DFT results

When Ba₂CaNBi (space group P4/mmm) is calculated with GAM, the volume is 33.0 Å³/atom.

We ran PBEsol on CuZrF6 (space group C2/m) and found that its volume is 16.0 Å³/atom.

When corundum-type Ti2O3 (space group R-3c) is calculated with r2SCAN, the volume is 10.3 Å³/atom. Experimentally, Ti2O3 (R-3c) has a volume of 10.44 Å³/atom (diffraction).

When Lu₃Sc₃Al₂N (space group Fmm2) is calculated with r2SCAN, the volume is 20.7 Å³/atom.

We ran AM05 on Cu₂HgSiSeSTe₂ (space group Cm) and found that its volume is 24.4 Å³/atom.

We ran r²SCAN+D3(BJ) on Ca₂Ti₃O₈ (space group C2/m) and found that its volume is 12.2 Å³/atom.

When TiV3In2 (space group Amm2) is calculated with PBEsol, the volume is 16.1 Å³/atom.

When Cu10Hg4AlGa (space group Cmmm) is calculated with HSE06, the volume is 14.5 Å³/atom.

We ran WC on MgSc₂SnSi (space group Pmc2₁) and found that its volume is 20.5 Å³/atom.

We ran LDA on Ni₆AgBi (space group P4/mmm) and found that its volume is 12.3 Å³/atom.

We ran PBEsol on Ag₂Cu₇ (space group P3̄1m) and found that its volume is 12.6 Å³/atom.

We ran PBEsol on dibarium silicide (space group Pnma) and found that its volume is 36.2 Å³/atom.

When Ti3Ni2Al (space group P4/mmm) is calculated with MACE-MPA-0 (machine-learned potential), the volume is 14.6 Å³/atom.

We ran N12 on AuAsO₄ (space group C2/c) (remark: doubtful: it relaxed to a cell whose proportions differ from the given one's by over 8%) and found that its volume is 16.3 Å³/atom.

When Pt₈Te (space group I4/mmm) is calculated with PET-OMat-S (machine-learned potential), the volume is 16.3 Å³/atom.

We ran PBEsol on La₃UAs₄ (space group Pm3̄m) and found that its volume is 27.1 Å³/atom.

We ran r2SCAN on BaAu2VSe4 (space group I222) and found that its volume is 27.9 Å³/atom.

We ran PBEsol on Ti₄MoN₄ (space group I4/m) and found that its volume is 10.2 Å³/atom.

We ran r2SCAN on Si₄GeCSn₂ (space group Pm) and found that its volume is 21.0 Å³/atom.

When W₂O₃Br₄ (space group C2/m) is calculated with r²SCAN+rVV10, the volume is 22.7 Å³/atom.

We ran MACE-MPA-0 (machine-learned potential) on AgCu₂GaTe₄ (space group Amm2) and found that its volume is 28.7 Å³/atom.

We ran MACE-MPA-0 (machine-learned potential) on CrRu₆Pd₂ (space group Immm) and found that its volume is 14.1 Å³/atom.

When ordered Zr₁.₅Ti₀.₅B (space group Cm) is calculated with mBEEF, the volume is 15.8 Å³/atom.

When Rb4KH5 (space group R-3m) is calculated with HSE06, the volume is 26.4 Å³/atom.